DFT-PBEsol predicts that the (110) surface plane of half-Heusler magnesium silver antimonide (film thickness 4.6 Å) has a γ_surf of 0.7 J/m^2.

PET-OMat-S (machine-learned potential) gives Co1 Ge2 Ni1 Si2 (space group R3m, #160) a volume per atom of 14 Å³ per atom.

SCAN gives the (100) surface of Li2CaSiO4 (space group I-42m) (12.6 Å film) (remark: doubtful: it includes the strain energy of another functional's geometry) a γ_surf of 1.2 J/m^2.

SCAN gives Hf1 Si1 Ta1 (space group Pnma, #62) an electronic DOS in a window of about ±0.4 eV centered on the Fermi energy of 0.465 states/eV per atom.

DFT-PBEsol predicts that Al2Cu (space group Pmmm) has a unit-cell parameter a of 2.686 angstrom, a b lattice parameter of 3.668 angstrom and a lattice parameter c of 8.691 angstrom.

PBEsol+D3(BJ) gives the (001) surface plane of Ge1 N4 Si2 (space group P2₁/m, #11) (film thickness 13.6 Å) a VBM depth below vacuum of 7.3 eV.

DFT-PBE gives a S dopant on an I site in Cl2 I1 Na3 (space group P3̄m1, #164) (1 in every 4, with +2.4% equibiaxial strain parallel to (0001) in the ordered crystal's frame) a unit-cell parameter a of 4.328 angstrom, a lattice parameter c of 10.04 angstrom, a doped-site bond distance d_avg, averaged over the 6 nearest neighbours of 3.002 angstrom and a relative change in volume per atom of -1.023 %.

DFT-PBEsol gives the (001) surface plane of Ta1 W2 (space group Fmmm, #69) (film thickness 20.2 Å) a mean nearest-neighbor separation of 2.719 angstrom, a slab thickness d between the centres of the outermost atoms of 17.93 angstrom and a minimum distance between any two atoms of 2.704 angstrom.

DFT (r2SCAN) predicts that the (112̄0) surface plane of silver (Ag) (space group R3̄m, #166) (film thickness 5.7 Å) has a γ_surf of 1.1 J/m^2. Experiment gives Ag (Fm-3m) a mean surface energy of 1.14 J/m² (crystal-vapor).

BLYP predicts that the (110) surface plane of zinc-blende aluminum nitride (film thickness 9.3 Å) (remark: doubtful: it includes the strain energy of another functional's geometry) has a γ_surf of 2.3 J/m^2.

r2SCAN+D3(BJ) gives the (110) surface of ZnTe (space group F-43m) (15.0 Å film) (remark: doubtful: it includes the strain energy of another functional's geometry) a γ_surf of 0.5 J/m^2. Measurements on it find a surface energy of 0.56 J/m² ((110) face, fracture energy, fracture experiments).

DFT-PBEsol gives Sb2 Sr1 Zn2 (space group P3̄m1, #164) a unit-cell parameter a of 4.481 angstrom, a lattice parameter c of 7.609 angstrom, a density of 5.797 g/cm3, a mean nearest-neighbor separation of 2.810 angstrom and a minimum distance between any two atoms of 2.687 angstrom. In the lab, it shows a = 4.5, c = 7.716 Å (polycrystal, powder X-ray diffraction).

DFT (r2SCAN) gives the (11-20) surface of PtCoO2 (space group R-3m) (5.6 Å film) an electronic DOS in a window of about ±0.2 eV centered on the Fermi energy of 0.369 states/eV per atom.

HSE03 predicts that a thin film exposing the (112̄0) face of As2 Li1 Sn2 (thickness ≈ 8 Å, Zn substituted for the outermost Sn) (remark: doubtful: the step to a band edge, which was taken from another method's bands, may not hold here) has a CBM depth below vacuum of 4.3 eV.

DFT (LDA) predicts that a Sb dopant on a Se site in Al2 Se1 Te1 (space group P6₃mc, #186) (1 in every 8 substituted) (remark: doubtful: the moment doesn't fit the electron count, so bands are partly filled on this k-mesh) has a net spin magnetisation per cell of 0.737 μ_B and a maximum local spin moment of 0.087 μ_B.

DFT (LDA) gives NaCl-type indium monoselenide an electronic DOS in a window of about ±0.4 eV centered on the Fermi energy of 0.481 states/eV per atom.